Formula & Space group & Functional & Remark & Result & observed \\
\hline
euclase (BeAlSiO4(OH)) & - & r2SCAN0 & - & high-frequency dielectric constant ε_∞ 2.62 & - \\
α-tin(II) oxide & P4/nmm, No. 129 & rVV10 & - & calculated band gap 0.38 eV & band gap = 0.7 eV \\
YAg2 & I4/mmm, No. 139 & PBE+D3 & - & atomic volume 20.7 Å3/atom & - \\
Ag7AsS6 & P213 & PBE & - & calculated min. direct gap 0.49 eV & - \\
zincospiroffite (Zn2Te3O8) & - & r2SCAN0 & - & atomic volume 14.6 Å3/atom & volume = 14.82 Å³/atom (diffraction) \\
chromium heminitride & P-31m, No. 162 & RPBE & in its own antiferromagnetic order & net magnetic moment μ 0.00 μB per atom & - \\
K3Cr2P3S12 & P2_1/c, No. 14 & HSE06 & it relaxed far from the starting structure & formation energy per atom -0.88 eV/atom & - \\
magnesium tetraboride & Pnma, No. 62 & LDA & - & formation energy per atom -0.15 eV/atom & formation enthalpy = -73.67 kJ/mol (calorimetry) \\